Computed values

* B20 NiSi (space group P213): revTPSS computed bandgap 0.00 eV; vs experiment: NiSi (Pnma): band gap = 0 eV (metallic, no gap)
* Ru2SiP (space group P4/mmm): DFT (r2SCAN) computed bandgap 0.00 eV
* Lu₂PbI₂ (space group #166), under biaxial strain of -1.5% in the (0001) plane: HISS computed bandgap 0.38 eV
* RaAlInTe₄ (space group #23), uniaxial strain ε = +1.2% along [100]: HSEsol computed bandgap 1.97 eV
* ScTiFe₄ (space group #216): PBEsol+DMFT computed bandgap 0.00 eV
* Pt, ε_biax = +1% in the (110) plane, all other strains zero: hybrid DFT (HSE06) computed bandgap 0.00 eV; vs experiment: unstrained Pt (Fm-3m): band gap = 0 eV (a metal, no gap)
* BaAu2In2 (space group I4/mmm): HSE12s computed bandgap 0.00 eV
* Cu2SnSb (space group R-3m): hybrid DFT (HSE06) computed bandgap 0.00 eV
* orthorhombic Cu₃Ge: vdW-DF3-opt1 computed bandgap 0.00 eV
* Sr₂CuO₄ (space group #139), under 16 GPa pressure: DFT (r2SCAN) computed bandgap 0.00 eV
* MgCrO₄ (space group #63): sX-LDA computed bandgap 3.64 eV
* Ba₃Al₂MoO₉ (space group #164), under 4 GPa pressure: B3LYP+SOC computed bandgap 3.46 eV
* Ag₃ZrF₇ (space group #8): r2SCAN+D3(BJ)+SOC computed bandgap 2.01 eV
* Sn₂Si₃Ge₃ (space group #8): DFT (r2SCAN) (remark: doubtful: the gap is so narrow that the bands may be crossed or inverted) computed bandgap 0.10 eV
* Mg₂Al₂Se₃Te₂ (space group #164): PBEsol+D3(BJ) computed bandgap 1.70 eV
* Y₄O (space group #221): optB88-vdW computed bandgap 0.00 eV
* TiAs (space group #187), under biaxial strain of -1% in the (0001) plane: hybrid DFT (HSE06) computed bandgap 0.00 eV; vs experiment: unstrained TiAs (P63/mmc): band gap = 0 eV (metallic, no gap)
* TeSeO₆ (space group #148), uniaxial strain ε = +2.4% along [0001]: evGW0@r2SCAN computed bandgap 2.72 eV
* BeS (space group #136): RS-DDH computed bandgap 4.64 eV; vs experiment: BeS (F-43m): band gap = 5.5 eV
* InAl₄Sb₅ (space group #119), under biaxial strain of -1.6% in the (001) plane: HSE03 computed bandgap 1.41 eV
* Mg₂Hg₅Se₂Te₅ (space group #160), lattice parameters set to Mg₂Cd₅Se₂Te₅ values: DFT (r2SCAN) computed bandgap 0.00 eV
* ZrSc₂Fe₃Pt₆ (space group #12): SCAN+rVV10 computed bandgap 0.00 eV
* chalcopyrite CuGaS₂ (space group #122), under biaxial strain of +1.5% in the (001) plane: hybrid DFT (HSE06) (remark: doubtful: two programs disagree under PBEsol) computed bandgap 2.10 eV; vs experiment: unstrained CuGaS2 (chalcopyrite, I-42d): band gap = 2.38 eV (298 K)
* CuSnBi (space group #216), under 3 GPa pressure: hybrid DFT (HSE06) computed bandgap 0.00 eV
* IrRh₅Co₄ (space group #65): DFT (r2SCAN) (remark: not the ground state) computed bandgap 0.00 eV
* RhPt₃ (space group #221): PBEsol+DMFT computed bandgap 0.00 eV
* Ga₂SbBi (space group #115): PBE0 (remark: doubtful: the run may have ended in a false, metastable or unconverged electronic or spin state) computed bandgap 0.00 eV
* HfRuGa₅ (space group #123): DFT (PBEsol) computed bandgap 0.00 eV
* Ti3Te (space group P63/mmc): DFT (r2SCAN) computed bandgap 0.00 eV
* AuCu₂In (space group #123), lattice parameters set to AuAg₂In values: DFT (LDA) computed bandgap 0.00 eV
* Y₃Ag₂AuCu₃In₃ (space group #44): HSE12s computed bandgap 0.00 eV
* SnBi2Se2Te2 (space group R3m), +1.6% biaxial strain in the (0001) plane, other dimensions held: vdW-DF-cx computed bandgap 0.00 eV